Calculated properties

At the DD-RSH-CAM with spin-orbit coupling level, Ag2GeS3 (space group Cmc21) shows a theoretical energy band gap of 2.04 eV. In experiments on it, the band gap is 2.04 eV (powder, UV-vis diffuse reflectance).